## Ni3Cd in P63/mmc
rev-vdW-DF2 results
net spin moment: 0.27 Bohr magnetons per atom

## indium monobismuthide (InBi) in #10, superlattice, 3/3 stacking
PBEsol results
V/N: 29.1 Å3/atom
expt.: InBi (P4/nmm): volume = 29.88 Å³/atom (diffraction)

## Ni2AuCuCo in #99, superlattice, 1/1 stacking
LDA results
net spin moment: 0.48 Bohr magnetons per atom

## CoCr3Ta2 in #166
PBEsol results
D_calc: 12.18 g/cm3
mean nearest-neighbour distance: 2.515 Å
a: 4.726 Å
lattice constant c: 12.19 Å
mean bond length at the Ta site for 16-fold coordination: 2.852 Å

## HfZrNi2Si2Ge2 in Pmm2, 1 + 1 superlattice
HSE12 results
calculated energy band gap: 0.00 eV

## 2H-tantalum(IV) sulfide
rSCAN results
density of electronic states g(E) within roughly 0.4 eV on either side of the Fermi level: 0.615 states/eV per atom

## Ag2SnAsS4 in P1
PET-OMAD-S (machine-learned potential) results
ΔEf: -0.19 eV/atom

## aluminium monoselenide (AlSe) in #225
LDA results
density of electronic states g(E) within roughly 0.4 eV on either side of the Fermi level: 0.412 states/eV per atom

## Co2Rh2RuAg in #6, superlattice, 2/2 stacking
r²SCAN results
density of electronic states g(E) within roughly 0.4 eV on either side of the Fermi level: 0.961 states/eV per atom
degree of spin polarisation around EF: -22.92 %
largest atomic spin magnetic moment: 2.126 μ_B

## AlAg in #11
r²SCAN results
D_calc: 6.652 g/cm3
mean nearest-neighbour distance: 2.683 Å
a: 6.661 Å
b: 3.011 Å
lattice constant c: 6.738 Å
conventional unit cell angle β: 95.09 deg

## AlGa2Ni2 in #164
HSE12s results
V/N: 13.4 Å3/atom

## InSb2Te4, 2D slab, bilayer, one layer rotated by 180°, Te directly above Te
r2SCAN+D3(BJ) results
work function: 4.61 eV

## KCsCAs2 in #8, superlattice, 3/3 stacking
HSE06 results
direction-averaged hole mass mh (harmonic mean): 1.128 m_0

## V2CoNiSi2 in P-6m2, 1 + 1 superlattice
PET-OMat-S (machine-learned potential) results
ΔEf: -0.50 eV/atom

## TaTi in #59
MACE-MPA-0 (machine-learned potential) results
ΔEf: 0.07 eV/atom

## RhNiY2 in #51, superlattice, 1/1 stacking
SevenNet-0 (machine-learned potential) results
ΔEf: -0.56 eV/atom

## ordered Sc0.5In0.5N in #65, superlattice, 1/1 stacking
LDA (VWN) results
effective mass of electrons: 0.32 m_0

## Al2Ni2Pd2TiHf in #115, superlattice, 1/1 stacking
r²SCAN results
V/N: 14.4 Å3/atom

## NbVC2 in Pmmn, 2 + 2 superlattice
HISS results
V/N: 9.8 Å3/atom

## LuCsTe2 in #166
r²SCAN results
ΔEf: -1.58 eV/atom

## NbCoSi in Pnma
MACE-MPA-0 (machine-learned potential) results
ΔEf: -0.74 eV/atom

## AuKRbP in #40
PET-OMat-S (machine-learned potential) results
Γ-point frequency of the computational cell's topmost phonon branch: 291.0 cm⁻¹

## CuSrP in #187
PET-OMat-S (machine-learned potential) results
V/N: 21.0 Å3/atom

## ordered Sc3Hf0.5Zr0.5 in #2, superlattice, 2/2 stacking
PET-OMAD-S (machine-learned potential) results
bulk elastic modulus: 57 GPa